Calculated properties

With rVV10, we obtain for C3H12TlN [R3m] (at 3 GPa) a calculated band gap of 3.93 eV. With LDA, we obtain for Ru5Mo [Cmmm] (at 6 gigapascals) a V/N of 13.2 Å3/atom. Calculations on C14H24N2NiO15P4 [C2/c] with PBEsol+DMFT yield a calculated band gap of 3.10 eV. With r2SCAN, we obtain for Ti2VNbO8 [C222] a V/N of 11.8 Å3/atom. With PET-OMat-S (machine-learned potential), we obtain for Co7Mo3W2Nb [R3m] (biaxially strained by -3.6% in the (0001) plane) an elastic strain energy of 56.32 meV atom⁻¹ and a mean in-plane stress σ∥ (positive = tensile) of -21.02 GPa. With HSE06, we obtain for ZrMnO3 [R3c] a net magnetization of 0.00 μ_B/atom. With r²SCAN+D3(BJ)-ATM, we obtain for C3H5N9 [P-1] a V/N of 9.7 Å3/atom. As measured, it has a volume of 9.92 Å³/atom (150 K, diffraction). Calculations on C4H4S2 [P21] with r²SCAN0 yield a calculated band gap of 3.77 eV. With LDA, we obtain for FeCaO2 [P4/mmm] an electronic density of states near the Fermi level (within about 0.2 eV) of 0.480 states/eV per atom, an average electron speed at the Fermi level of 3.538 10⁵ m/s, a spin polarization near EF of -60.53 % and a max. atomic spin moment ms of 2.707 μB. With optB88-vdW, we obtain for C2H6Zn [P2_1/c] a calculated smallest direct gap of 4.476 eV. With r2SCAN, we obtain for Zr2O [P-3m1] an E_f of -1.95 eV atom⁻¹. Calculations on Zn8S6TeSe [Pm] with r2SCAN yield a me* of 0.18 m₀. With r²SCAN+D3(BJ), we obtain for Sn2TiS4Se2 [P-3m1] (in the unit cell of HfSn2S4Se2) an average nearest-neighbor distance of 2.575 Å and a Ti-site bond length averaged over the 6 nearest neighbours of 2.492 Å. With PET-OMAD-S (machine-learned potential), we obtain for Al5As4P [I-4] a Voigt–Reuss–Hill shear modulus of 37.35 GPa, a Hill-averaged Young's modulus of 95.18 GPa, an elastic stiffness coefficient c11 of 112.3 GPa, an elastic stiffness coefficient c12 of 44.74 GPa, an elastic stiffness coefficient c13 of 53.67 GPa and an elastic stiffness coefficient c33 of 103.3 GPa. With PBEsol, we obtain for URbO3 [Pm-3m] a theoretical density of 7.701 g/cm^3, an average nearest-neighbor distance of 2.334 Å, a lattice parameter a of 4.311 Å and a Rb-site bond length averaged over the 12 nearest neighbours of 3.048 Å. Experiment gives it a = 4.322 Å (powder, diffraction). Calculations on BaRb2SiSe4 [I-42m] with PBEsol+D3 (remark: doubtful) yield a hole eff. mass (directional harmonic avg.) of 1.176 m₀. Calculations on RuLiS3 [R-3] with vdW-DF3-opt2 yield a calculated band gap of 0.00 eV. Calculations on Ti3TaC2Ge2 [Pmm2] with WC (remark: doubtful: the average over energy may be far from the value at the Fermi level itself, and can even change the other way) yield an electronic density of states near the Fermi level (within about 0.2 eV) of 0.571 states/eV per atom. Calculations on SbP3Se6 [P21/m] with HSE06+D3(BJ) yield a calculated band gap of 0.65 eV. Calculations on LuN2 [Fm-3m] with HSE06 yield a calculated band gap of 0.00 eV. Calculations on PtVSe4 [C2/m] with r²SCAN+rVV10 yield an electronic density of states near the Fermi level (within about 0.2 eV) of 0.425 states/eV per atom, a spin polarization near EF of 58.53 % and a max. atomic spin moment ms of 1.545 μB. With PBEsol, we obtain for indium(I) selenide [C2/m] a theoretical density of 6.454 g/cm^3, an average nearest-neighbor distance of 2.832 Å, a lattice parameter a of 12.81 Å, a unit-cell parameter b of 4.139 Å, a c of 6.337 Å and a β (conventional cell) of 109.0 deg. When In2Se (phase not stated) is measured, the density is 6.17 g/cm³. With HSE06, we obtain for Mg3LiKO4 [Cm] a V/N of 12.3 Å3/atom. Calculations on wurtzite ZnSe [P63mc] (+1.5% uniaxial strain along [11-20]) with LDA yield a hole eff. mass (directional harmonic avg.) of 0.253 m₀, an elastic strain energy of 1.264 meV atom⁻¹ and a σ_uniaxial (tensile > 0) of 1.230 GPa. In the lab, unstrained ZnSe (phase not stated) shows a hole mass of 0.6 m_e (300 K, zincblende and wurtzite not distinguished).